DFT results

With PET-OMAD-S+D3(BJ) (machine-learned potential), we obtain for WMo3S6Se2 [P3m1] a volume per atom of 17 Å^3/atom. In the lab, Na2Te (Fm-3m) shows a volume of 32.60 Å³/atom (diffraction). With DFT (PBE), we obtain for disodium telluride [Pnma] a volume per atom of 30 Å^3/atom. With DFT (PBEsol), we obtain for Nb4Se3 [R-3m] (on the lattice of Bi4Se3) a mean nearest-neighbour (NN) spacing of 2.622 Å and an average Nb-site bond length (6 nearest neighbors) of 3.048 Å. With DFT (PBEsol), we obtain for Ga2AlN3 [P3m1] (-1% uniaxial strain along [11-20]) a hole effective mass (harmonic mean over directions) of 0.593 m_0, a strain energy per atom of 1.082 meV atom⁻¹ and a uniaxial stress (+ tensile, − compressive) of -3.047 GPa. As measured, TiPt3 (Pm-3m) has a volume of 14.80 Å³/atom (diffraction). With DFT (PBEsol), we obtain for Cu3Au-type TiPt3 a volume per atom of 15 Å^3/atom. Calculations on Hf8Ti2FeGe7 [P-31m] with DFT (PBE) yield a largest on-site spin moment of 1.470 Bohr magnetons. With mBJ, we obtain for Sr2TiSnO6 [I4/m] (remark: doubtful) a hole effective mass (harmonic mean over directions) of 1.950 m_0. Calculations on GaAlNAs [P3m1] with DFT (PBE) yield a lattice constant a of 3.619 Å, a length of lattice vector c of 6.035 Å, a mass density of 4.503 g cm⁻³ and a mean nearest-neighbour (NN) spacing of 2.077 Å. Calculations on Ga3SeS2 [C2/m] (+0.8% biaxial strain in the (010) plane) with PBE+D3(BJ) yield a d_max from S to its first coordination shell of 2.360 Å and a (010) out-of-plane strain of -0.280 %. With RPBE, we obtain for Fe2Mo [P6_3/mmc] (remark: doubtful) a magnetic moment per atom of 0.4 Bohr magnetons per atom. With DFT-LDA, we obtain for δ′-NbN [P63/mmc] a density of electronic states g(E) within roughly 0.2 eV on either side of the Fermi level of 0.209 states/eV per atom and a ⟨v_F⟩ of 4.522 10⁵ m/s. Calculations on SnGe3S2Se2 [Pm] (+0.8% biaxial strain in the (001) plane) with rVV10 yield a strain energy per atom of 0.837 meV atom⁻¹ and an average of the two in-plane principal stresses (tension taken as positive) of 0.646 GPa. Calculations on PbCd5S2Se4 [Cm] (-0.75% uniaxial strain along [010]) with r2SCAN meta-GGA yield a lattice constant a of 18.95 Å, a b of 4.275 Å, a length of lattice vector c of 8.741 Å, a mass density of 5.476 g cm⁻³, a mean nearest-neighbour (NN) spacing of 2.617 Å and a shortest Cd–X distance (X in the first shell) of 2.523 Å. With DFT-LDA, we obtain for MoVP2I2 [P-6m2] (at 0.5 GPa) (remark: doubtful) a volume per atom of 21 Å^3/atom. With DFT-LDA, we obtain for ThCN [C2/m] (+1% biaxial strain in the (100) plane) a calculated direct band gap of 2.066 eV. With DFT (PBE), we obtain for CsSnI2Br [Imma] (C2/m order) an aggregate shear-wave velocity V_S of 1.414 km s⁻¹ and a θ_D from the mean sound velocity of 129.6 K.